rev-vdW-DF2//r2SCAN+rVV10 run on N,N'-dimethyl-2,4-pentanediimine (enamine) adsorbed on α-cristobalite SiO2(101) with 4.9 single silanols per nm², not dissociated, surface concentration 0.61E14 cm-2 (remark: the same calculation in r2SCAN+rVV10 missed its lab check; at best metastable, as a reacted form is lower in r2SCAN+rVV10) finished: energy of adsorption, negative when adsorption is favorable = -1.07 eV
HSE06 on r2SCAN geometries run on amorphous In-Ga-Zn oxide (In:Ga:Zn = 4:2:3), In atom (bonded to 6 O; 2.46 Å from the defect) at an O vacancy holding one H (charge -1; as H on metal; the missing O was bonded to 2 In and 2 Zn; nearest metals Zn at 1.8 Å, Zn at 1.9 Å, In at 2.1 Å, In at 2.5 Å and Zn at 3.6 Å) (remark: such values missed their lab check, which had only other elements; a learned potential made the glass; it may ionize in a larger cell; metals trap two of the electrons, and in HSE06 such forms are almost never as stable as charge +1) finished: ¹¹⁵In NMR quadrupolar coupling parameter C_Q = -300 MHz
ωB97X-D3(BJ) run on gaseous CI3⁺, singlet, cation of: triiodomethyl radical finished: ZPE correction = 0.153 eV
RPBE//rev-vdW-DF2 run on the reaction W((CH3)3CN)* → W(CH3C(CH2)(CH3)N)* + H* on Si-terminated tetragonal WSi2(112) finished: Ea from the adsorbed reactant = 2.31 eV
hybrid DFT (HSE06) run on Si dangling bond (backed by one Ge, one O and one Si) near the interface of HfO₂/SiO₂ on Si₀.₅Ge₀.₅(001) strained to Si, lower Si₀.₅Ge₀.₅ (001) face against SiO₂, interface 4, 0.4 Å into Si₀.₅Ge₀.₅ (remark: one site in one model; one charge is only metastable; this method failed its lab check on Si and SiC) finished: vertical trap level above EV of Si₀.₅Ge₀.₅, charge state +1 → 0 = 0.43 eV, E(q = 0, geometry of q = +1) − E(q = 0, relaxed geometry) = 0.60 eV, total mass-weighted displacement, +1/0 = 3.8 amu^½ Å
CCSD(T)//ωB97X-D3(BJ) run on gas-phase dissociation SnMeEt → SnMe + C2H5 (remark: not checked against measurements) finished: BDE(0 K) = 2.20 eV
RPBE//rev-vdW-DF2 run on Mo(110) slab with a SiF adsorbate layer, in-plane cell area 1.12 nm² (remark: at best metastable in rev-vdW-DF2) finished: ΔEf per adsorbate at θ = 14.3 nm⁻² (ref. HF(g), SiH₄(g), H₂(g)) = -1.35 eV
RPBE//rev-vdW-DF2 run on the reaction SiH3SiH2SiH2* → SiH2SiH2* + SiH3* on Si-terminated Mo5Si3(110) (remark: a bond is so stretched that an adsorbate may be little more than its pieces) finished: Ea from the adsorbed reactant = 0.30 eV
DD-r2SCAN run on alpha-aluminum(III) oxide (space group R-3c, no. 167), N_{O}–C_{Al} complex, minimum-energy configuration at every charge state (remark: not checked against measurements) finished: min eig(Pij), elastic dipole tensor, q = -2, EF − E_VBM = 0 (positive for expansion) = 8.5 eV, second-largest principal value of the elastic dipole tensor Pij at q = -2 with the Fermi level at the valence band edge (positive sign for expansion) = 19.8 eV, P_max(q = -2, EF = E_VBM), largest eigenvalue of the elastic dipole tensor (positive = expansion) = 29.3 eV
r2SCAN+rVV10//rev-vdW-DF2 run on MoO(NH)Cl adsorbed on Mo/N-terminated β-Mo2N(001) (remark: the same calculation in rev-vdW-DF2 missed its lab check) finished: reaction energy of formation from solid molybdenum and the gases HCl, NH₃, H₂O and H₂ = -3.04 eV
LAK on r2SCAN geometries run on a-In–Ga–Zn–O with cation ratio In:Ga:Zn = 3:2:1, O atom (bonded to 2 In and 2 Ga; 2.43 Å from the defect) at interstitial H (charge -1; as H on metal; nearest metals In at 1.9 Å, In at 1.9 Å, Zn at 2.7 Å, In at 3.2 Å and In at 3.3 Å) (remark: such values missed their lab check; a learned potential made the glass; usually not the lowest form at this charge) finished: C_Q (e²qQ/h) of ¹⁷O = 3.66 MHz
transition-state theory with Eckart tunneling on r2SCAN-D4//ωB97X-D3(BJ) run on gas-phase ligand exchange between SiH(CH₃)₃ and SiH₂Cl₂ to form SiHCl(CH₃)₂ and SiH₂ClCH₃ (remark: not checked against measurements) finished: log10(k∞/cm³ molecule⁻¹ s⁻¹) at 100 °C = -46.4, log10(k∞/cm³ molecule⁻¹ s⁻¹) at 200 °C = -39.8, log10(k∞/cm³ molecule⁻¹ s⁻¹) at 300 °C = -35.5, log10(k∞/cm³ molecule⁻¹ s⁻¹) at 400 °C = -32.4
RPBE//r2SCAN+rVV10 run on GaF₃ (amorphous), reaction Ga* + 3 F* + 2 HCl(g) → Ga vacancy + GaFCl2(g) + 2 HF(g) at a top Ga atom (originally bonded to 5 F), surface area of 1.39 nm² per cell (remark: r2SCAN+rVV10 missed its lab check on which materials etch; one site of one small amorphous model) finished: overall ΔE per removed atom = 0.93 eV
r2SCAN+rVV10 run on wurtzite AlN with Ta replacing Al at the 180° domain wall on (11-20), inversion boundary with armchair structure, defects carrying charge +2, one in each 107 Å² of the wall plane finished: shortest Ta bond length at the most stable site at the domain wall = 1.92 Å, net atomic charge of Ta from Bader analysis, most stable site at the DW = 2.54 e, shortest bond distance around Ta in the more stable domain = 1.93 Å, Bader charge on Ta in the energetically favoured domain = 2.54 e
a collision-limit estimate on PBE0-D3(BJ) run on gas-phase reaction Si(NMe2)(OiPr)3 → Si(NMe2)(OiPr)2 + OiPr (remark: not checked against measurements) finished: log10 of an upper bound on the high-pressure rate constant in s⁻¹ at 200 °C = -33.5, log10 of an upper bound on the high-pressure rate constant in s⁻¹ at 300 °C = -24.0, log10 of an upper bound on the high-pressure rate constant in s⁻¹ at 400 °C = -17.3
hybrid DFT (HSE06) run on nitrogen incorporated in place of oxygen in an amorphous In-Ga-O network (In-to-Ga ratio of 1 to 5), site: O, original bonds: O–Ga 1.87 Å, O–Ga 1.91 Å, O–Ga 1.92 Å (remark: a learned potential made the glass; not checked against measurements, and a related check on crystals missed; the RPA puts such levels lower in energy; one site in one model) finished: transition level (1-/1+) below Ec = 0.71 eV
DFT (r2SCAN) run on CaCdGe (space group P-62m, no. 189) finished: cell length a = 7.309 Å, cell parameter along the c axis = 4.469 Å; vs lab value: a = 7.306, c = 4.479 Å (hexagonal P-62m, powder XRD)
DFT (r2SCAN) run on tetragonal P42/nmc ZrO₂ with Sb substituting 6.25% of the cation sites and charge-compensating vacancies on 1.56% of the O sites, no applied stress, one SQS realization with cell contents Zr₃₀Sb₂O₆₃ (remark: not checked against measurements; the tetragonal cell is distorted, and is tetragonal only on average) finished: calculated E_gap (counting any defect levels) = 3.28 eV
PBE0-D3(BJ)//ωB97X-D3(BJ) run on gaseous Ta(NMe2)4, name: tetrakis(dimethylamido)tantalum (remark: not checked against measurements; the ion is at best metastable) finished: adiabatic EA = -0.50 eV, vertical detachment energy (VDE) of the anion = 0.71 eV
scalar-relativistic r2SCAN run on free pair of neutral lithium and argon atoms, most stable electronic state found finished: E_HOMO at R = 0.6 Å = -2.72 eV, E_HOMO at R = 0.7 Å = -3.08 eV, E_HOMO at R = 0.8 Å = -3.47 eV, E_HOMO at R = 0.9 Å = -3.39 eV, E_HOMO at R = 1 Å = -3.17 eV, E_HOMO at R = 1.1 Å = -3.00 eV
r2SCAN+rVV10 run on H₂S adsorption on TiN(111) carrying a complete F overlayer in the positions of the next N plane, not dissociated, surface concentration 1.08E14 cm-2 (remark: not checked against measurements; an idealized termination) finished: energy of adsorption, negative when adsorption is favorable = -0.16 eV
PBE0-D3(BJ)//ωB97X-D3(BJ) run on dissociation of gaseous IrH(CO)₂ into IrH(CO) and CO (remark: not checked against measurements) finished: BDE(0 K) = 2.25 eV
hybrid DFT (HSE06) run on diamond cubic Si (space group Fd-3m), B on Si's site next to Ga on Si's site, charge -1, spin 1/2, about C3v symmetry, nucleus: Si with 4 Si at 2.36 to 2.37 Å, 5.77 Å from the atom with the most spin, mean of 3 alike (remark: probably depends on the cell's size; the isotropic part lacks core polarization) finished: smallest-magnitude principal value of the ²⁹Si hyperfine tensor = -1.14 MHz, intermediate-magnitude principal value of the ²⁹Si hyperfine tensor = -1.42 MHz, largest-magnitude principal value of the ²⁹Si hyperfine tensor = -5.68 MHz
DFT-PBEsol run on cobalt disilicide (space group Fm-3m, no. 225), randomly distributed substitutional B on Si sites, concentration 4% on the silicon sublattice, 2.9 per 100 sites overall finished: closest B···B contact = 3.10 Å, minimum interatomic distance r_min for B-Co pairs = 1.97 Å, minimum interatomic distance r_min for B-Si pairs = 2.21 Å, closest Co···Co contact = 2.61 Å, minimum interatomic distance r_min for Co-Si pairs = 2.20 Å, closest Si···Si contact = 2.46 Å